Simulation summary

Q: What does DFT-PBE give for A15 Mo<sub>3</sub>Si?
A: The cell parameter a is 4.903 angstrom, the density is 8.901 g/cm3, the average nearest-neighbor distance is 2.524 angstrom, the minimum distance from Mo to its nearest neighbors is 2.452 angstrom and the d<sub>max</sub> from Mo to its first coordination shell is 3.003 angstrom.
Measurements on it find a = 4.89 Å and a density of 8.8 g/cm³ (cubic).

Task: estimate the DFT-PBEsol result for TaSbO<sub>5</sub> (Cmcm, orthorhombic) (remark: doubtful).
Answer: direction-averaged hole mass m<sub>h</sub> (harmonic mean) 1.565 m₀

Task: estimate the DFT-PBE result for an isolated sheet of SnScSbTe<sub>4</sub>.
Answer: effective mass of electrons 0.21 m₀

Q: What does DFT-PBE give for PbZnS<sub>2</sub> (I4/mcm, tetragonal)?
A: The formation enthalpy is -0.51 eV per atom.

Q: What does PET-MAD-S 1.6 (machine-learned potential) give for zinc-blende ScN (F-43m)?
A: The polycrystalline P-wave velocity is 7.640 km s⁻¹, the isotropic aggregate V<sub>S</sub> is 3.718 km s⁻¹ and the Debye characteristic temperature from elastic data is 511.0 K.
In experiments on ScN (Fm-3m), the Debye temperature is 721 K.

Task: estimate the rSCAN result for CdO (F-43m).
Answer: volume per atom 16.2 A^3/atom
When CdO (Fm-3m) is measured, the volume is 12.94 Å³/atom (diffraction).

Q: What does SevenNet-0+D3(BJ) (machine-learned potential) give for ordered HgSe<sub>0.75</sub>Te<sub>0.25</sub> (P3m1, trigonal)?
A: The volume per atom is 31.0 A^3/atom.

Task: estimate the DFT-PBEsol result for PbSnPF (Amm2) (at 1 GPa).
Answer: d<sub>max</sub> from P to its first coordination shell 2.795 angstrom and change in cell volume -2.456 %

Q: What does MACE-MPA-0 (machine-learned potential) give for Li<sub>2</sub>TaNbO<sub>6</sub> (Pmm2, orthorhombic) (remark: without LO-TO splitting)?
A: The highest-frequency Γ mode without LO–TO splitting is 842 cm^-1.

Q: What does DFT-PBEsol give for BaMgHfZrO<sub>6</sub> (Pmmm, orthorhombic)?
A: The volume per atom is 14.0 A^3/atom.

Q: What does PBEsol0 give for w-AlN (on the lattice of GaN)?
A: The calculated direct gap E<sub>g</sub>,dir is 5.278 eV.
When unstrained AlN (adamantine, P63mc) is measured, the band gap is 6.2 eV (300 K).

Task: estimate the optB88-vdW result for monoclinic Sc2CoMoO6 (No. 12) (remark: doubtful: it includes the strain energy of another functional's geometry).
Answer: formation enthalpy -2.63 eV per atom

Task: estimate the PBE0@PBE result for Li2InAlSe4 (I-4).
Answer: calculated bandgap 3.82 eV

Q: What does DFT-PBEsol give for NaCrO2 (C2/m) (at 12 GPa)?
A: The magnetic moment is 0.00 Bohr magnetons per atom.

Q: What does DFT (LDA) give for ScGaAl2N4 (Pm) (+1.6% biaxial strain in the (001) plane, other dimensions held)?
A: The effective mass of electrons is 0.30 m₀.

Q: What does DFT-PBEsol give for SnSiC2 (P3m1) (-0.75% biaxial strain in the (0001) plane)?
A: The strain perpendicular to the (0001) plane is 0.213 %.

Task: estimate the DFT-PBE result for TiPtSi (Pnma, orthorhombic) (on the lattice of ZrPtSi).
Answer: electronic density of states near the Fermi level (within about 0.4 eV) 0.575 states/eV per atom, isotropic shear modulus μ (Hill approximation) 68.02 GPa and Young's modulus E in the Hill approximation 170.8 GPa

Q: What does DFT-PBE give for Mn2FeNi (P4/mmm) (-1.5% biaxial strain in the (100) plane)?
A: The electronic density of states near the Fermi level (within about 0.2 eV) is 0.970 states/eV per atom, the avg. Fermi velocity v<sub>F</sub> is 2.382 10⁵ m/s, the spin polarization around the Fermi energy is 26.27 % and the maximum spin magnetic moment on a single atom is 2.713 Bohr magnetons.

Q: What does DFT-PBEsol give for Ni<sub>2</sub>Cu<sub>2</sub>In<sub>3</sub>Sn (Pmm2, orthorhombic)?
A: The electronic density of states near the Fermi level (within about 0.2 eV) is 0.500 states/eV per atom.

Q: What does PBE0 give for HfSnS<sub>4</sub> (Pc, monoclinic)?
A: The calculated direct gap E<sub>g</sub>,dir is 2.026 eV.

Q: What does DFT-PBE give for Nd<sub>2</sub>Mn<sub>2</sub>In (P4/mbm, tetragonal)?
A: The volume per atom is 23.8 A^3/atom.

Task: estimate the DFT-PBE result for Al<sub>3</sub>B<sub>4</sub>N<sub>6</sub>P (Imm2, orthorhombic) (+3% biaxial strain in the (100) plane).
Answer: electronic density of states near the Fermi level (within about 0.4 eV) 0.083 states/eV per atom, strain energy E<sub>s</sub> 24.62 meV atom⁻¹ and average in-plane stress (tensile positive) 14.76 GPa

Q: What does DFT-PBE give for TaVO<sub>5</sub> (Cmcm, orthorhombic) (on the lattice of TaNbO5)?
A: The calculated bandgap is 0.18 eV.

Task: estimate the rVV10 result for NiPS<sub>3</sub> (C2/m, monoclinic) (-0.75% biaxial strain in the (001) plane).
Answer: maximum spin magnetic moment on a single atom 1.171 Bohr magnetons, strain energy E<sub>s</sub> 1.149 meV atom⁻¹ and average in-plane stress (tensile positive) -1.320 GPa
Experimentally, unstrained NiPS3 (monoclinic layered honeycomb, C2/m) has an ordered moment of 1.05 μB (for Ni, quoted from earlier experiment).

Task: estimate the MACE-MPA-0+D3(BJ) (machine-learned potential) result for ordered HfS<sub>0.5</sub>Se<sub>1.5</sub> (P3m1, trigonal) (-1.5% biaxial strain in the (0001) plane).
Answer: lowest zone-center optical phonon frequency (negative if imaginary) 24.44 cm^-1

Q: What does DFT-r2SCAN give for C3Si (P-4m2)?
A: The volume per atom is 8.0 A^3/atom.

Task: estimate the DFT-PBE result for Na<sub>2</sub>NiVO<sub>4</sub> (C2/m, monoclinic).
Answer: maximum spin magnetic moment on a single atom 1.472 Bohr magnetons

Task: estimate the PBEsol+D3 result for GaAl<sub>2</sub>N<sub>2</sub>P (P2<sub>1</sub>, monoclinic) (+3% uniaxial strain along [100]).
Answer: effective mass of electrons 0.40 m₀

Task: estimate the rVV10 result for MgHg<sub>3</sub>Zn<sub>2</sub>O<sub>6</sub> (P3m1, trigonal).
Answer: calculated bandgap 0.00 eV

Task: estimate the SevenNet-l3i5 (machine-learned potential) result for Fe<sub>2</sub>IrNi (P2/m, monoclinic) (remark: not the ground state).
Answer: B<sub>0</sub> 291 GPa

Task: estimate the DFT-PBE result for Cu6InSn (Pmm2).
Answer: volume per atom 15.6 A^3/atom

Task: estimate the PET-OMat-S (machine-learned potential) result for Sb<sub>4</sub>N<sub>5</sub> (I4/m, tetragonal).
Answer: volume per atom 15.3 A^3/atom